Computed values

ordered Zn0.5Cd0.5P2 (Pc), +3% shear strain between [010] and [001] by HSE06 hybrid DFT -> calculated bandgap 2.13 eV
BeSe (P42/mnm) by r2SCAN meta-GGA (remark: doubtful: two programs disagree under PBEsol) -> average linear thermal expansion coefficient at room temperature 6.476 10⁻⁶/K, Gruneisen gamma at room temperature 0.772
GdB6 (Pm-3m) by r2SCAN meta-GGA -> average DOS within approximately ±0.2 eV of the Fermi level 0.157 states/eV per atom, spin polarization P close to the Fermi level -30.92 %, maximum site-projected spin moment 6.685 Bohr magnetons; vs measured: ordered moment 6.9 μB (for Gd, neutron diffraction)
Pd3 Pt4 Si1 (I4/mmm) by BEEF-vdW -> heat of formation -0.20 eV/atom